formula  space group  case  method  result  lab value
orthorhombic BaLaCuS₂Se  Cmcm  +3% biaxial strain in the (100) plane  r²SCAN  average volume per atom 28 A^3/atom  -
Cs2Rb2AgAuP2  C2  +2.4% shear strain between [010] and [100]  PET-OMat-S+D3(BJ) (machine-learned potential)  strain energy 0.210 meV/atom; σ_shear 0.107 GPa  -
tetragonal Hf₂Ge  I4/mcm  +3% uniaxial strain along [110]  r²SCAN  a-axis length 6.672 Å; lattice parameter c 5.259 Å; mass density 12.20 g/cc; mean NN distance 2.773 Å; shortest Ge nearest-neighbour distance 2.630 Å; maximum first-shell bond length around germanium 2.870 Å  unstrained Hf2Ge (I4/mcm): a = 6.595 Å (polycrystal, powder X-ray diffraction)
monoclinic In₂GeS  Cm  -  GGA-PBEsol  calculated VBM–CBM gap 0.0 eV  -